Task: estimate the PBEsol result for a neutral Sc vacancy (V_Sc) in Mg2ScGe [P4/mmm] (32-atom cell).
Answer: density of states within about 0.4 eV of the Fermi level 0.342 states/eV per atom

Task: estimate the PBEsol result for ScHfCu(110) surface [I4mm] (11.1 Å film).
Answer: density of states within about 0.2 eV of the Fermi level 1.027 states/eV per atom

Q: What does PBEsol give for the neutral Mg self-interstitial (Mg_i) in BaMg11Zn [C2/m] (52-atom cell)?
A: The density of states within about 0.4 eV of the Fermi level is 0.437 states/eV per atom.

Task: estimate the r²SCAN result for dizirconium silicide(001) surface [I4/mmm] (7.6 Å film).
Answer: mean distance to the nearest neighbour 2.787 Å, distance between the film's outermost nuclei 5.130 Å and shortest distance between two atoms 2.766 Å

Task: estimate the r²SCAN result for neutral antisite In on the Ni sublattice (In_Ni) in NiAgIn4 [P4/mmm] (24-atom cell).
Answer: density of states within about 0.4 eV of the Fermi level 0.340 states/eV per atom

Q: What does HSE06 give for HgSnBi2(110) surface [Fm-3m] (8.1 Å film)?
A: The work function is 4.00 eV.

Task: estimate the LDA result for MoSiC2(11-20) surface [R3m] (9.3 Å film).
Answer: calculated band gap 0.00 eV

Q: What does PET-MAD-S 1.6 (machine-learned potential) give for Hf4PdCu [P4/mmm]?
A: The formation energy is -0.33 eV/atom.

Task: estimate the HSE06 result for ordered Mg1.5Cd0.5Ge [Pn-3m] (remark: doubtful: it includes the strain energy of another functional's geometry).
Answer: energy of mixing from Mg2Ge and Cd2Ge in the Fm-3m structure -2.889 meV/atom

Task: estimate the LDA result for neutral antisite Y on the Li sublattice (Y_Li) (site 2 of 2) in Li2YScSe4 [P2/m] (32-atom cell).
Answer: calculated widest gap near the Fermi level 0.940 eV and calculated gap between filled and empty levels 0.000 eV

Q: What does HSE12 give for ordered GaTe0.5Se0.5 [C2/m]?
A: The calculated smallest direct gap is 1.608 eV and the hole mass (harmonic mean over directions) is 0.322 m_e.
As measured, GaTe0.5Se0.5 (alloy, monoclinic, C2/m) has a band gap of 1.8 eV (nanostructure, photoluminescence).

Task: estimate the HSE06 result for Y3Au2Ga(110) surface [P4/mmm] (5.0 Å film).
Answer: density of states within about 0.2 eV of the Fermi level 1.020 states/eV per atom

Q: What does LDA give for the (100) surface of MnPt7Si2 [I4/mmm] (7.9 Å film) (remark: not the ground state)?
A: The net magnetic moment is 0.42 μB/atom.

Q: What does r2SCAN+SOC give for Sr6Rh2Ag(10-10) surface [P-31m] (12.7 Å film)?
A: The density of states within about 0.2 eV of the Fermi level is 0.657 states/eV per atom.

Q: What does HISS give for a neutral Mg vacancy (V_Mg) in Mg2LaZn4 [I4/mmm] (28-atom cell)?
A: The density of states within about 0.4 eV of the Fermi level is 0.347 states/eV per atom.

Q: What does HSEsol give for Sc3Hf2ZrN6(010) surface [C2/m] (14.3 Å film)?
A: The calculated band gap is 0.00 eV.